Simulation summary

Q: What does DFT (PBEsol) give for cubic ordered Mg0.25Zn0.75Se (P-43m)?
A: The calculated VBM–CBM gap is 1.5 eV.

Q: What does WC give for tetragonal iron digermanide (P4/mmm) (NM calculation)?
A: The calculated VBM–CBM gap is 0.0 eV.
When FeGe2 (I4/mcm) is measured, the band gap is 0 eV (metallic, no gap).

Task: estimate the AM05 result for tetragonal BaCaZrTiO6 (P4mm).
Answer: calculated VBM–CBM gap 1.5 eV

Q: What does GW (G0W0 from r2SCAN) give for Ta3NbO10 (Cm)?
A: The calculated VBM–CBM gap is 3.3 eV.

Task: estimate the PBEsol+DMFT result for monoclinic AuCrTe2 (Cm) (remark: not the ground state).
Answer: calculated VBM–CBM gap 0.0 eV

Task: estimate the PBEsol+DMFT result for Y2FeC2 (C2/m) (+3% biaxial strain in the (001) plane, other dimensions held).
Answer: calculated VBM–CBM gap 0.0 eV

Task: estimate the DFT (PBEsol) result for monoclinic Fe3CoMn2 (C2/m) (remark: doubtful).
Answer: calculated VBM–CBM gap 0.0 eV

Q: What does BEEF-vdW give for orthorhombic Al2P4N3As3 (Amm2)?
A: The calculated VBM–CBM gap is 0.0 eV.